DFT results

- HgBr (I4/mmm, tetragonal): SevenNet-0+D3(BJ) (machine-learned potential) volume 30.6 Å³ per atom; vs lab value: volume 30.00 Å³/atom (diffraction)